the lanthanum yttrium oxide LaYO2 [R-3m] was studied in r2SCAN, where its lowest optical phonon at the zone centre (negative if imaginary) equals 97.15 cm⁻¹.

Mg2CdBN3 [P63/mmc] was studied in SevenNet-0 (machine-learned potential) (remark: without LO-TO splitting), where its highest zone-center phonon frequency equals 1831 cm⁻¹.

Within PBEsol, skutterudite CoSb3 is found to have a volume of 22.7 Å³ per atom. Measurements on it find a volume of 23.05 Å³/atom (diffraction).

Pb2Mg2SeSTe2 [Pm] was studied in HSE06, where its calculated smallest direct gap equals 1.309 eV.

Within HSE06, RuO2 [P42/mnm] (+3% biaxial strain in the (110) plane, other dimensions held) is found to have a density of states within about 0.2 eV of the Fermi level of 0.176 states/eV per atom, an energy relative to the unstrained cell of 41.81 meV/atom and a mean in-plane stress, positive in tension of 20.27 GPa.

Cu3Au3As2 [Fmmm] was studied in r²SCAN+D3(BJ), where its mean electron effective mass equals 0.13 electron masses.

Within r²SCAN+D3(BJ), GeAsSe [Pnna] ((001) biaxial strain, ε_∥ = +3%, ε_⊥ = 0) (remark: doubtful: two programs disagree under rVV10) is found to have an energy relative to the unstrained cell of 14.76 meV/atom.

the Zr-Ti-Cu compound ZrTiCu [I4mm] was studied in HSE06 (remark: without LO-TO splitting), where its highest zone-center phonon frequency equals 253 cm⁻¹.

the nickel boride NiB [Cmcm] was studied in r2SCAN, where its lattice constant a equals 2.918 Å, its lattice constant b equals 7.311 Å, its lattice constant c equals 2.963 Å, its density equals 7.304 g/cm³ and its mean distance to the nearest neighbour equals 1.935 Å. In experiments on it, a = 2.925, b = 7.396, c = 2.966 Å (diffraction, on the paper's own axes) and the density is 7.195 g/cm³ (X-ray).

Within PBEsol, Rb2Zn2H4ClF [I4/mmm] is found to have a volume of 15.1 Å³ per atom.

Within PBEsol, the Hf-Nb-Mn compound HfNb2Mn [Immm] is found to have a volume of 16.4 Å³ per atom.

Within PBEsol, ordered Y3Sn0.5Ge0.5C [Fm-3m] (remark: without LO-TO splitting) is found to have a highest zone-center phonon frequency of 500 cm⁻¹.